1. ordered Cs₀.₅K₀.₅F (P4/mmm): PET-MAD-S 1.6+D3(BJ) (machine-learned potential) C44 1.89 GPa, VRH Poisson's ratio 0.366, longitudinal wave velocity of the polycrystalline aggregate 3.123 km s⁻¹, transverse wave speed c_T in a polycrystalline solid 1.434 km s⁻¹, Debye characteristic temperature from elastic data 168.7 K
2. YSc₃AlN₅ (R3m), C_{N} (site 1 of 5), 1 in every 15 substituted: MACE-MPA-0 (machine-learned potential) energy of substitution 3.7 eV
3. ordered Cs₀.₅K₀.₅Br(11-20) surface (R-3m), thickness t = 5.0 Å: DFT-HSE06 IP 6.4 eV
4. PtCuAl₄ (I422): EAM (force field) volume per atom 16 Å³/atom
5. SnSi₂O₆ (C2), Ga_{Sn}, 1 in every 4 substituted: DFT-PBEsol total spin moment m_s of the cell 1 μB, largest local magnetic moment (spin contribution) 0.135 μB
6. ordered In₀.₂Al₀.₈Sb (Cm), Ge_{Sb} (site 2 of 5), 1 in every 15 substituted: SevenNet-0 (machine-learned potential) energy of substitution 0.4 eV
7. CoNi₂Cu (Pmm2): DFT-PBEsol volume per atom 11 Å³/atom
8. Pb₂SO (Pmc2₁): rVV10 calculated VBM–CBM gap 0.8 eV
9. TiNbRu₄Al₂ (R-3m), Ta_{Nb}, 1 in every 4 substituted: DFT-PBE energy of substitution -0.3 eV
10. W₃Ge₂Si₄(001) surface (C2/m), thickness t = 4.5 Å: DFT-PBEsol WF 4.8 eV
11. SrHg, (110) film, about 8 Å thick, with Ba for the outermost Sr: DFT-PBE electronic DOS in a window of about ±0.2 eV centered on the Fermi energy 1.051 states/eV per atom
12. YScInN₃, thin film exposing the (010) face, ~7 Å thick, indexed on the ordered crystal's axes, outermost Y replaced by La: SCAN EA 1.9 eV
13. zincblende indium phosphide(110) surface, thickness t = 12.5 Å: HSE06@PBE EA 3.8 eV; vs lab value: electron affinity 4.4 eV ((110) face, derived from the photoelectric threshold)
14. InBP2 (P-4m2): DFT-PBE unit-cell parameter a 3.585 Å, c-axis lattice parameter 5.611 Å
15. Cu2Sb-type manganese aluminum germanide(100) surface (P4/nmm), thickness t = 9.6 Å: DFT (LDA) (remark: doubtful: it includes the strain energy of another functional's geometry) surface energy σ 1.9 J/m2
16. ordered Hf₀.₅Ti₀.₅GeO₄ (I-4m2), Al_{Ge} (site 1 of 2), 1 in every 4 substituted: DFT-PBE total spin moment m_s of the cell 0.999 μB, largest local magnetic moment (spin contribution) 0.129 μB
17. HP3-silicon disulfide(110) surface, thickness t = 7.6 Å: MS2 calculated VBM–CBM gap 2.7 eV
18. hexagonal perovskite cesium magnesium chloride(11-20) surface, thickness t = 11.2 Å: DFT-PBE EA 2.2 eV
19. ruthenium disulfide (RuS₂) (Pnnm), (001) slab, thickness t = 19.8 Å: HSE06@PBE calculated VBM–CBM gap 1.0 eV; vs lab value: bulk RuS2 (pyrite, Pa-3): band gap 1.3 eV (indirect, approximate, optical absorption)
20. L12 TiCo₃(111) surface, thickness t = 8.2 Å: DFT-PBEsol electronic DOS in a window of about ±0.2 eV centered on the Fermi energy 1.064 states/eV per atom, spin polarisation near the Fermi level -52.36 %, largest local magnetic moment (spin contribution) 1.296 μB
21. SrCaH4, (010) film, about 14 Å thick (on the ordered crystal's own axes): DFT-HSE06 EA 1.0 eV
22. rocksalt zinc oxide(001) surface (Fm-3m), thickness t = 14.9 Å: vdW-DF-cx surface energy σ 1.2 J/m2
23. WNbS₃Te (P3m1): r2SCAN+rVV10 (remark: doubtful) electronic DOS in a window of about ±0.4 eV centered on the Fermi energy 0.472 states/eV per atom
24. 2H-tungsten ditelluride (P6₃/mmc), nanosheet, 1L nanosheet: rVV10 calculated VBM–CBM gap 1.0 eV; vs lab value: WTe2 (1T' monolayer, Pmn21): band gap 0.06 eV (monolayer, film, doped, ARPES)
25. HfSiC₂(10-10) surface (P6₃mc), thickness t = 5.8 Å: DFT-PBE calculated lowest direct bandgap 1.079 eV
26. TiNbSi₄ (F222): PET-OMat-S (machine-learned potential) heat of formation -0.6 eV per atom
27. ZrSSe (P3m1): rev-vdW-DF2 unit-cell parameter a 3.709 Å, c-axis lattice parameter 5.985 Å
28. ordered Sn₀.₅Ge₀.₅S₂, Al_{Ge} in a sheet, 16.7% Al doping: DFT-PBEsol thickness t measured between outermost atomic centres 2.936 Å, average of the 6 shortest interatomic distances from the doping site 2.450 Å, relative change in area per atom -0.546 %
29. defect chalcopyrite CdAl₂Te₄, Au_{Cd}, 1 in every 5 substituted: DFT-HSE06 calculated widest DOS gap near the Fermi level E_F 1.603 eV, calculated highest occupied to lowest unoccupied eigenvalue gap 0.255 eV, total spin moment m_s of the cell 1 μB, largest local magnetic moment (spin contribution) 0.145 μB
30. ordered Ba₀.₅Sr₀.₅F₂(11-20) surface (R-3m), thickness t = 4.3 Å: HSE06@PBE calculated VBM–CBM gap 7.7 eV
31. potassium tetrafluoroaluminate (KAlF₄) (I-4m2), Pb_{K}, 1 in every 8 substituted: r2SCAN+rVV10 total spin moment m_s of the cell 1 μB, largest local magnetic moment (spin contribution) 0.249 μB
32. Ni₄AlAs₃ (P-6m2), Sn_{Al}, 1 in every 4 substituted: DFT-PBEsol unit-cell parameter a 3.620 Å, c-axis lattice parameter 9.841 Å, average of the 6 shortest interatomic distances from the doping site 2.509 Å, relative variation of the volume per atom 1.439 %